First-principles data

ScBiS2 in C2/c / PBEsol / volume 23.9 Å³/atom
Si$_{9}$C$_{7}$ in #156, external pressure of 2 GPa / rSCAN / density of states within about 0.4 eV of the Fermi level 0.190 states/eV per atom
CdI2-type NiO$_{2}$, +3% [0001] uniaxial strain / DD-r²SCANH / theoretical smallest direct gap 2.659 eV
Bi2OS2 in P4/nmm, -2.25% biaxial strain in the (001) plane / HSE06+D3 / strain normal to the (001) plane 2.019 %
Pt5NiAu4 in P4/mmm / PBEsol (remark: doubtful) / spin polarisation near the Fermi level -17.35 %
Y2Sc2InN5 in Immm / HSE06 / theoretical band gap 1.64 eV
ZrPd$_{5}$Zn in #123 / MACE-MPA-0 (machine-learned potential) / elastic constant C44 61.70 GPa / Poisson's ratio (Hill average) 0.339 / longitudinal speed of sound in a polycrystal 4.553 km/s / transverse speed of sound in a polycrystal 2.248 km/s / elastic Debye temperature 293.9 K
C$_{6}$H$_{8}$N$_{10}$O$_{10}$ in #2, +1.6% (010) biaxial strain / HSE06+D3 / lattice constant a 6.805 Å / lattice constant b 6.677 Å / lattice constant c 8.307 Å / density 1.806 g/cm³ / mean distance to the nearest neighbour 1.203 Å / shortest distance from H to its first shell of neighbours 1.021 Å; vs observed: C6H8N10O10 (P-1): a = 6.713, b = 6.77, c = 8.138 Å (173 K, X-ray diffraction, on the paper's own axes)
PbSnS$_{3}$ in #127 / MACE-MPA-0 (machine-learned potential) / energy of formation -0.26 eV/atom
La$_{3}$Ru$_{2}$Sn$_{3}$ in #12 / MS-B86bl / energy of formation -0.65 eV/atom
Al$_{4}$ZrGeO$_{10}$ in #38 / r²SCAN / hole mass (harmonic mean over directions) 1.370 m_e
Fe$_{5}$PdNi$_{6}$ in #65, -4.5% uniaxial deformation along [100], cell otherwise fixed / vdW-DF2 / density of states within about 0.4 eV of the Fermi level 0.998 states/eV per atom / spin polarisation near the Fermi level -21.98 % / largest spin moment on one atom 2.473 μB